Calculated properties

orthorhombic YCu (space group Cmcm, no. 63) | RPA@r2SCAN | E_f: -0.24 eV atom⁻¹; vs measured: YCu (Pm-3m): formation enthalpy -39 kJ/mol